DFT results

Sn2Ni2Er in P4/nmm was studied in r2SCAN, where its density equals 9.21 g/cm3 and its electronic DOS g(EF) equals 0.522 per eV per atom. Within PBEsol, 1-micron-thick Ga4AsP3 with 1E15/cm³ doping is found to have a formation energy with respect to the binary compounds of 6.5 meV atom⁻¹. Within r²SCAN+D4, HfNF in Pmmn is found to have an atomic volume of 13 Å3/atom. Zr2CBi2 in P-3m1 was studied in r2SCAN, where its enthalpy of formation equals -0.7 eV/atom. Within our DFT code (r²SCAN), BAs, doped with 10^18.5 cm⁻³ Be, grown at 900 °C with anion share 0.25 and 10^−3 bar of hydrogen, annealed at 575 °C (remark: an upper limit) is found to have a log10 of the compensating charge density in e/cm³ of 12. Within VASP (PBEsol with hybrid band edges), a sample of SnSe grown at 290 °C (anion share 1) with 10^18.63 Na and 10^19.4 Pb dopant atoms per cubic centimeter is found to have a log₁₀(p/cm⁻³) of 18.63, an acceptor binding energy of 0.00163 eV and a solute supersaturation Δμ of -0.175 eV. Within G0W0 with the Bethe-Salpeter equation (from r²SCAN), HgMgO2 in R-3m is found to have a lowest zero-momentum exciton energy EX (G0W0/BSE) of 3.60 eV and a theoretical Eb of the optical-gap exciton of 0.41 eV. CdNa2Cl4 in Pbam was studied in r²SCAN+rVV10, where its magnetic moment equals 0.0 μB per atom. In4NiPa2Te2 in I4/mmm was studied in r2SCAN, where its enthalpy of formation equals -0.5 eV/atom. Ba3Si4H2 in R-3m was studied in r²SCAN+rVV10, where its enthalpy of formation equals -0.5 eV/atom. IrBa3C in Pmmm was studied in r²SCAN+rVV10, where its atomic volume equals 38 Å3/atom. the H3CO–Si(O)(O)–O–Si–OH surface dimer was studied in Quantum ESPRESSO (PBE, equivalent core), where its Si 2p binding energy shift of the right atom equals 1.98 eV. Interstitial H in B33 PtZr was studied in r2SCAN, where its single-atom hydrogen binding energy in the host equals 0.01 eV, its ΔV on adding one H atom equals 0.1 Å³ and its ΔM_tot of the cell on adding one H atom equals 0.00 Bohr magnetons. Pd9TcAs in Pmmm was studied in r2SCAN, where its atomic volume equals 15 Å3/atom. Within r2SCAN, V2ZrScSi2 in P4mm (remark: the magnetic order is undecided) is found to have a magnetic moment of 0.0 μB per atom. L12 Rh3Th(100) surface was studied in r²SCAN+rVV10, where its surface energy equals 2.4 J m-2. PtLaSi3 in P4/nmm was studied in r2SCAN, where its density equals 7.60 g/cm3, its E_coh equals 5.54 eV/atom and its electronic DOS g(EF) equals 0.225 per eV per atom. CsSiBr3 in P21/m was studied in a fit to the RPA's screening (on r²SCAN's bands), where its screening wavenumber equals 1.17 Å⁻¹. TiZrC2(10-14) surface in R-3m was studied in PET-MAD, on a structure that it relaxed and DFT didn't, where its adsorption energy of atomic carbon with the structure optimized and evaluated by a machine-learning potential equals 1.34 eV. Pt3Sr2Ba(10-10) surface in P-62m was studied in r²SCAN+rVV10, where its work function Φ equals 2.7 eV. TaCa2Na3O6(103) surface in Fddd was studied in r²SCAN+rVV10, where its surface energy equals 0.9 J m-2. Within VASP (LDA), −2%-strained InP with one Tl atom knocked off its site is found to have a TDE of 11.2 eV, a Frenkel pair formation energy of 4.77 eV, an energy barrier for return of 0.426 eV and a relaxation volume ΔV per pair of -14.8 Å³. NiAsP in Pmn2_1 was studied in r2SCAN, where its enthalpy of formation equals -0.3 eV/atom. matlockite-type SrBrF was studied in a calculation of Ce³⁺'s light (PBEsol ΔSCF and a learned potential's force constants), where its spectral width of each of the two Ce³⁺ luminescence bands at room temperature equals 245 meV.